{"formula": "CdBeSSe", "sg": "#156", "xc": "PET-OMat-S (machine-learned potential)", "formation energy from the elements [eV/atom]": -0.59}
{"formula": "TiPdGe", "sg": "F-43m", "case": "at 20 GPa", "xc": "DFT (PBEsol)", "volume per atom [A^3/atom]": 15.3, "experiment": "TiPdGe (P-62m) at ambient pressure: volume 15.52 Å³/atom (293 K, diffraction)"}
{"formula": "cubic HgF₂", "xc": "DFT (r2SCAN)", "volume per atom [A^3/atom]": 14.3, "experiment": "volume 14.17 Å³/atom (diffraction)"}
{"formula": "wurtzite AlN", "sg": "P63mc", "case": "-0.5% biaxial strain in the (10-10) plane", "xc": "GLLB-SC", "calculated electronic band gap [eV]": 6.48, "experiment": "unstrained AlN (2H, P63mc): band gap 6.2 eV (direct)"}
{"formula": "zincblende AlP", "sg": "#216", "xc": "DFT (PBEsol)", "volume per atom [A^3/atom]": 20.5}
{"formula": "InCu₂Hf", "sg": "#225", "xc": "DFT-LDA", "volume per atom [A^3/atom]": 15.2}
{"formula": "zincblende ZnS", "case": "+0.8% biaxial strain parallel to (001)", "xc": "DFT (PBEsol)", "hole conductivity effective mass (directional harmonic mean) [m0]": 0.352, "polycrystalline shear modulus in the Voigt-Reuss-Hill approximation [GPa]": 34.53, "polycrystalline Young's modulus (Hill) [GPa]": 90.23, "strain energy [meV/atom]": 0.425, "Poisson's ratio (Hill)": 0.307, "experiment": "unstrained ZnS (F-43m): Young's modulus 74 GPa (polycrystal, standard CVD); unstrained ZnS (cubic, F-43m): shear modulus 31.5 GPa; unstrained ZnS (sphalerite, F-43m): Poisson's ratio 0.29 (CVD material); unstrained ZnS (zincblende, F-43m): hole mass 0.59 m_e (300 K)"}
{"formula": "GeSiC₂", "sg": "#187", "xc": "PBE+D3", "volume per atom [A^3/atom]": 15.6}